Crystal, Symmetry, experiment, Theory, V/N [Å³ per atom]
CaV2O6, C2/m, -, r2SCAN meta-GGA, 12.3
AuBaSb, #194, "volume 30.26 Å³/atom (293 K, diffraction)", r2SCAN+rVV10, 30.6
Fe5Yb3O12, #230, -, r2SCAN+U, 11.6
TiRbCl3, #167, -, r2SCAN+U+rVV10, 26.0
Be2SrP2, #139, -, r2SCAN meta-GGA, 16.8
ZnCaOS, #186, -, DFT (PBE), 17.7
LiTaCoGa, F-43m, -, DFT (PBE), 13.0
Au2Ti, #139, volume 16.74 Å³/atom (diffraction), r2SCAN meta-GGA, 16.9